We ran DD-r2SCANH on C6 Co1 Cs2 N6 Na1 [Fm-3m, #225] (biaxial ε<sub>∥</sub> = +3.6%, (001) plane) and found that its theoretical direct gap E<sub>g</sub>,dir is 9.955 eV.
We ran HSE06 on Ba3SiN3 [R-3] and found that its theoretical direct gap E<sub>g</sub>,dir is 0.436 eV.
We ran DD-RSH-CAM on I4 Na2 Sn1 [Cmmm, #65] and found that its theoretical direct gap E<sub>g</sub>,dir is 3.790 eV.
We ran LDA on H4 Ni1 Sr2 [I4/mmm, #139] and found that its theoretical direct gap E<sub>g</sub>,dir is 0.342 eV.
We ran evGW0@r2SCAN on SrCaZr2O6 [P4/mmm] and found that its theoretical direct gap E<sub>g</sub>,dir is 5.503 eV and its median photon energy hν for optical transitions is 10.40 eV.
We ran HSE06 on Cd1 Hg2 S2 Se1 [R3m, #160] and found that its theoretical direct gap E<sub>g</sub>,dir is 0.671 eV.
When B1 NaCl is calculated with HSE06@PBE, the theoretical direct gap E<sub>g</sub>,dir is 6.492 eV. When it is measured, the band gap is 8.5 eV.
When Cs2 Na1 P1 [P6<sub>3</sub>/mmc, #194] is calculated with B1WC, the theoretical direct gap E<sub>g</sub>,dir is 1.361 eV.